Simulation summary

* α-arsenic tritelluride, silver incorporated on the arsenic sublattice (AgAs) (6-fold site), site fraction 1/12: rVV10 (remark: doubtful: it relaxed to a cell whose proportions differ from the given one's by over 8%) calculated energy gap between occupied and unoccupied states 0.000 eV
* hexagonal ordered ScAs0.5Sb0.5 (P63/mmc, #194), bismuth incorporated on the antimony sublattice (BiSb), site fraction 1/8: DFT (LDA) (remark: doubtful: it includes the strain energy of another functional's geometry) energy of substitution 0.45 eV
* KNaTeBr6 (P312), neutral Ar interstitial, 27-atom cell, from the pure elements: DFT-HSE06 (remark: doubtful: it includes the strain energy of another functional's geometry) formation energy 0.42 eV
* tetragonal Ga2Pt2Ba (P4/nmm, #129), neutral platinum vacancy defect (VPt) (5-fold site), supercell size: 30 atoms: DFT-r2SCAN average outward breathing displacement of the defect's nearest neighbours 0.277 angstrom, largest displacement of a host atom 0.286 angstrom
* triclinic Sn2Pb5S7 (P-1, #2), (010) surface plane, thickness t = 13.0 Å: DFT-HSE06 ionization potential 4.56 eV
* tetragonal zinc(II) oxide (I4/m, #87): WC calculated direct gap Eg,dir 1.121 eV; vs experimental value: ZnO (P63mc): band gap 3.2 eV (300 K)
* monoclinic Zn3Se2Te (Cc, #9): DFT-PBEsol calculated bandgap energy 1.12 eV
* hexagonal GaPd2Sc (P63/mmc, #194): DFT-PBEsol volume 16.6 A^3/atom; vs experimental value: GaPd2Sc (Fm-3m): volume 15.97 Å³/atom (diffraction)
* rhombohedral NbZrHf2N4 (R-3m, #166), (11-20) surface plane, thickness t = 4.7 Å: DFT-HSE06 electronic density of states near the Fermi level (within about 0.2 eV) 0.481 states/eV per atom
* trigonal FeZr6Si2 (P31m, #157), indium incorporated on the silicon sublattice (InSi), site fraction 1/6: DFT-r2SCAN lattice constant a 7.630 angstrom, unit-cell parameter c 3.493 angstrom, average distance from the dopant site to its 9 nearest neighbors 3.008 angstrom, volumetric strain based on volume per atom 2.056 %
* monoclinic Pd3La2Ge5 (C2/c, #15), neutral germanium on the palladium site (GePd) (5-fold site), supercell size: 40 atoms: HSEsol electronic density of states near the Fermi level (within about 0.4 eV) 0.266 states/eV per atom
* monoclinic Zn5Cu4Ba2 (C2/m, #12), (001) surface plane, thickness t = 6.2 Å: GAM electron work function 2.92 eV